First-principles data

FeRu3Ga2 (Amm2) by PET-OMat-S (machine-learned potential) → volume 13.6 Å3/atom
Hf2Pt2InSb (I-42d) by r2SCAN+D3(BJ) → volume 21.1 Å3/atom
Mo2As3 (C2/m) by r2SCAN meta-GGA → volume 17.4 Å3/atom
HfTaC2 (P4/nmm) by r2SCAN meta-GGA → volume 11.7 Å3/atom
Ba6In4O10TeSe (I4/mmm) by MACE-MPA-0 (machine-learned potential) → volume 20.1 Å3/atom
ZrMnCu4 (F-43m) by PET-OMat-S (machine-learned potential) → volume 13.9 Å3/atom
Ni2AgAl3 (P4/mmm) by HSE06 hybrid DFT → volume 13.3 Å3/atom
Pd3As2 (Ibam) by PET-MAD-S 1.6 (machine-learned potential) → volume 16.6 Å3/atom
CaY2TiP4 (P2/m) by GAM → volume 20.9 Å3/atom
Ir5Cu2 (Immm) by r2SCAN+D3(BJ) → volume 13.4 Å3/atom
Fe3RuAl12 (Amm2) by r2SCAN meta-GGA → volume 15.7 Å3/atom
Pd4Pt5 (I4/mmm) by HISS → volume 14.9 Å3/atom
L12 triiron aluminide by HSE06 hybrid DFT → volume 12.9 Å3/atom
PdPt5CoAl2 (Fmm2) by r2SCAN meta-GGA → volume 14.4 Å3/atom
Cu3O (P-31m) by DFT (PBEsol) → volume 10.6 Å3/atom
In6AsP5 (P31m) by PET-OMat-S+D3(BJ) (machine-learned potential) → volume 26.0 Å3/atom
Sc6Sn2S (P-3m1) by r2SCAN meta-GGA → volume 22.0 Å3/atom
rock-salt lead polonide by PET-MAD-S 1.6 (machine-learned potential) → volume 37.0 Å3/atom; vs observed: volume 35.77 Å³/atom (diffraction)
MgIn4Ga4 (I4/mmm) by DFT (PBEsol) → volume 21.6 Å3/atom
Hf5NbRh4 (P4/mmm) by r2SCAN meta-GGA → volume 17.7 Å3/atom
Cu3NiAl4 (P4/mmm) by r2SCAN meta-GGA → volume 12.6 Å3/atom
aluminium orthovanadate (AlVO4) (Cmcm) by r2SCAN meta-GGA → volume 10.8 Å3/atom
ZrTi3Si2 (Fmm2) by PET-OMat-S (machine-learned potential) → volume 16.6 Å3/atom
NaAgCd2In2S6 (Pm) by DFT (PBEsol) → volume 25.0 Å3/atom